Simulation summary

1. tricopper silicide (Cu₃Si) (space group P4/mmm): r2SCAN average volume per atom 12 Å³/atom
2. Ru₂Mo₃Cr (space group R3̄m), biaxially strained by +2.4% in the (112̄0) plane, cell otherwise fixed: HISS (remark: doubtful) density of states within about 0.2 eV of the Fermi energy 0.537 states/eV per atom
3. tungsten mononitride (WN) (space group Pm3̄m), (001) plane strained biaxially by -2%: MACE-MPA-0 (machine-learned potential) strain energy 17.61 meV atom⁻¹, average in-plane normal stress (+ tensile, − compressive) -12.55 GPa
4. CaCsSbBr₆ (space group P312): LDA average high-frequency dielectric constant 3.607, polarization-averaged long-wavelength refractive index 1.899, Δn (ne − no) -0.121
5. HfZnIn₂N₄ (space group Pm): MACE-MPA-0 (machine-learned potential) Voigt–Reuss–Hill shear modulus 48.03 GPa, Hill-averaged Young's modulus 127.4 GPa, Poisson's ratio (Voigt–Reuss–Hill average) 0.326, polycrystalline longitudinal elastic wave velocity vl 5.025 km s⁻¹, polycrystalline shear wave velocity 2.552 km s⁻¹, elastic Debye temperature θD 346.0 K
6. La2IrAg (space group P4/mmm): MACE-MPA-0 (machine-learned potential) average volume per atom 25 Å³/atom
7. Cu2SiS3 (space group Imm2): r2SCAN CBM effective mass 0.40 m_0
8. AlGa₂P₂Sb (space group Cm): PET-OMAD-S (machine-learned potential) compression modulus 68 GPa
9. IrRh2Ga3 (space group P4/mmm): PBEsol single-crystal elastic constant C33 292.6 GPa, single-crystal elastic constant C44 76.87 GPa, ħω_p (directional average) 4.738 eV, intraband plasma frequency ωp (E ∥ ab) 4.829 eV, c-axis unscreened plasma energy 4.552 eV, direction-averaged ρλ 17.07 10⁻¹⁶ Ω m²
10. CuSrSi (space group P4/nmm): MS-B86bl theoretical electronic band gap 0.0 eV
11. CuAu3Sb8 (space group C2/m): PBEsol polycrystalline longitudinal elastic wave velocity vl 3.480 km s⁻¹, polycrystalline shear wave velocity 1.517 km s⁻¹, elastic Debye temperature θD 174.5 K
12. PtRh (space group Pm3̄m): MS-PBEl average volume per atom 15 Å³/atom
13. stannite-type AZTS, (110) plane strained biaxially by -0.5%: vdW-DF3-opt1 strain energy 0.545 meV atom⁻¹, average in-plane normal stress (+ tensile, − compressive) -0.502 GPa
14. HfGe (space group Pnma): AM05 ΔEf -0.7 eV per atom
15. elemental ruthenium (Ru) (space group Fmm2): LDA (VWN) density of states within about 0.2 eV of the Fermi energy 0.789 states/eV per atom, mean Fermi speed 5.809 10⁵ m/s
16. YRb₃Br₆ (space group R3̄): HLE16 average high-frequency dielectric constant 2.257, polarization-averaged long-wavelength refractive index 1.502, Δn (ne − no) 0.011
17. SnIrZrLi (space group F4̄3m): HSE06 theoretical electronic band gap 2.2 eV
18. Hf₂Te₂SeS₇ (space group P1): HSE06+D3(BJ) theoretical electronic band gap 1.3 eV
19. SnCdK₂S₄ (space group C2): HSE06 average volume per atom 29 Å³/atom
20. lanthanum orthotantalate (LaTaO₄) (space group Cmc2₁): r2SCAN cell length a 3.952 angstrom, b 14.71 angstrom, length of lattice vector c 5.649 angstrom, mass density 7.763 g cm⁻³, mean NN distance 2.021 angstrom, shortest center-to-vertex distance in the O coordination polyhedron 1.896 angstrom; vs experimental value: a = 3.946, b = 14.706, c = 5.664 Å (diffraction, on the paper's own axes)
21. GaIBr (space group C2/m): r2SCAN+D3(BJ) compression modulus 10 GPa
22. Al₅N₂P₃ (space group R3m): LDA (remark: doubtful: it includes the strain energy of another functional's geometry) ΔEf -0.7 eV per atom
23. RhIrMg₄Ge₂ (space group P6̄m2): r2SCAN-L ΔEf -0.5 eV per atom
24. Au₆PdZn (space group I4/mmm), keeping the CdPdAu₆ lattice: PET-MAD-S 1.6 (machine-learned potential) lowest Γ-point phonon frequency excluding acoustic modes (imaginary reported as negative) 43.51 cm⁻¹